First-principles data

According to DFT (r2SCAN), CuInSe<sub>2</sub> (I-42m) has a bulk modulus of 24 GPa. As measured, CuInSe2 (I-42d) has a bulk modulus of 72 GPa (X-ray diffraction in a diamond anvil cell).
According to hybrid DFT (HSE06), MgMoN<sub>2</sub> (P6<sub>3</sub>/mmc) (remark: doubtful: it includes the strain energy of another functional's geometry) has an energy of formation of -0.93 eV/atom.